According to PET-OMat-S (machine-learned potential), CSiTi₃ in Pm3̄m has an E_f of -0.6 eV atom⁻¹.
According to GGA-PBEsol, Cu2O in Pn-3m (+3% uniaxial strain along [110]) has a V/N of 13 Å³ per atom. Experiment gives unstrained Cu2O (Pn-3m) a volume of 12.96 Å³/atom (diffraction).
At the HSE level, NaO₉Rb₂Ta₃ in P3̄m1 (on the lattice of K2NaTa3O9) shows a computed band gap of 3.6 eV.
At the GGA-PBEsol level, ordered MgS₀.₈Te₀.₂ in I4̄m2 shows a low-frequency dielectric constant of 7.
At the HSE level, BaO₈SrW₂ in I4̄ (remark: doubtful: it includes the strain energy of another functional's geometry) shows an E_f of -2.7 eV atom⁻¹.
According to r²SCAN, Ba₄GaIn₅Si₂ in Imm2 has a mean NN distance of 2.974 angstrom, an a-axis length of 4.641 angstrom, a cell parameter along the b axis of 20.77 angstrom, a unit-cell edge length c of 8.124 angstrom and an average bond length from In to its 3 closest atoms of 2.721 angstrom.
At the evGW0@PBEsol level, CaS in R3m shows a computed band gap of 4.4 eV. As measured, CaS (NaCl type, Fm-3m) has a band gap of 4.43 eV (single crystal, 2 K, indirect, X conduction band to Γ valence band).
At the LAK level, In2TeSe in Cm (remark: doubtful: it includes the strain energy of another functional's geometry) shows a mixing enthalpy with respect to R3m InSe and R3m InTe of 7.751 meV per atom.
According to HSE, F₆NbV in I4/mmm (+3% biaxial strain in the (001) plane) has a highest spin magnetic moment among all atomic sites of 2.446 Bohr magnetons, an E(ε) − E(0) of 19.43 meV per atom and an average in-plane stress (tensile positive) of 5.711 GPa.
According to HSE, RbK2ReO4 in I-4 has a computed band gap of 3.4 eV.
According to OFR2, BHf₅N₄ in I4/m (at 6 GPa) has a V/N of 12 Å³ per atom.
At the GGA-PBEsol level, LaNiRuSn₂ in I4̄m2 shows a compression modulus of 105 GPa.
At the LDA level, In₂MgSSeTe₂ in P1 (remark: doubtful) shows a hole effective mass m_h* harmonically averaged over directions of 0.261 m0.
According to r²SCAN, Lu₂SeSn in R3̄m has a density of states N(E) averaged over approximately E_F ± 0.2 eV of 0.254 states/eV per atom, an average Fermi velocity of 5.448 10⁵ m/s, a Hill shear modulus of 36.02 GPa, a Young's modulus (Voigt–Reuss–Hill average) of 90.68 GPa, a C11 of 95.97 GPa and a C12 of 39.64 GPa.
According to GGA-PBEsol, Cd₃MgSeTe₃ in R3m has a lowest zone-center optical phonon frequency (negative if imaginary) of 23.73 1/cm.
At the LDA level, Ag₃O₄Sb in R3c (remark: doubtful) shows an E_f of -0.6 eV atom⁻¹.
According to MS1, AgAu₂Cu₅ in Cmmm has a computed band gap of 0.0 eV.
According to SG4, Ag₂HgSeSiTe₃ in Cm has a V/N of 29 Å³ per atom.
At the MACE-MPA-0 (machine-learned potential) level, NiPtRu₂ in Cmmm shows a V/N of 14 Å³ per atom.
According to GGA-PBEsol, CuGa₃P₂S₂ in P4̄m2 (remark: doubtful) has an average high-frequency dielectric constant of 10.01 and a n_avg (long-wavelength limit, mean over directions) of 3.164.
According to GGA-PBEsol, N₃Sc₂Zr in Immm has a density of states N(E) averaged over approximately E_F ± 0.2 eV of 0.186 states/eV per atom, a Hill shear modulus of 175.8 GPa, a Young's modulus (Voigt–Reuss–Hill average) of 421.5 GPa, a Poisson's ratio (Voigt–Reuss–Hill average) of 0.199, an isotropic aggregate V_P of 9.264 km/s and a transverse sound velocity v_t of the polycrystalline aggregate of 5.679 km/s.
At the GGA-PBEsol level, C₂NZr₃ in I4/mmm (remark: without LO-TO splitting) shows an ω_max(Γ) of 588 1/cm.
At the GGA-PBEsol level, calcium disulphide in I4/mcm shows a V/N of 20 Å³ per atom.
At the GGA-PBEsol level, InPt₄Sn₇ in P4̄3m shows an E_f of -0.5 eV atom⁻¹.
According to GGA-PBEsol, Al3PAsSb in Cm has an E_f of -0.3 eV atom⁻¹.
At the GGA-PBEsol level, half-Heusler ScPtSb in F-43m (-2% biaxial strain in the (110) plane) shows a lowest zone-center optical phonon frequency (negative if imaginary) of 158.8 1/cm, a κ_l,avg (300 K) of 14.94 W/m-K and an isotopically pure lattice thermal conductivity κ_pure at room temperature, averaged over x, y and z of 15.04 W/m-K.
According to GAM, Na2SiN2 in C2/m (remark: doubtful) has a hole effective mass m_h* harmonically averaged over directions of 2.311 m0.
At the HSE level, Mg2Cd3ZnO6 in C2 shows a computed direct band gap of 2.455 eV.
At the HSE06+D3(BJ) level, Br₈MgPb₂Zn in C2/m (-4.5% uniaxial strain along [010]) shows a lowest zone-center optical phonon frequency (negative if imaginary) of 27.61 1/cm.
According to GGA-PBEsol, Ge₂LaY in Amm2 has a density of states N(E) averaged over approximately E_F ± 0.2 eV of 0.696 states/eV per atom, an average Fermi velocity of 3.390 10⁵ m/s, a Hill shear modulus of 46.33 GPa, a Young's modulus (Voigt–Reuss–Hill average) of 115.8 GPa, an unscreened plasma energy averaged over polarisation directions of 3.207 eV and a product of resistivity and electron mean free path, averaged over directions of 19.37 10⁻¹⁶ Ω m².
According to r²SCAN, AlCs₂F₆Rb in R3̄ (on the lattice of Cs2RbRhF6) has a computed band gap of 7.1 eV.
According to GGA-PBEsol, Mg₂Pb₄S₃Se₃ in Cm has a transverse sound velocity v_t of the polycrystalline aggregate of 2.042 km/s and a Debye temperature from elastic constants of 234.3 K.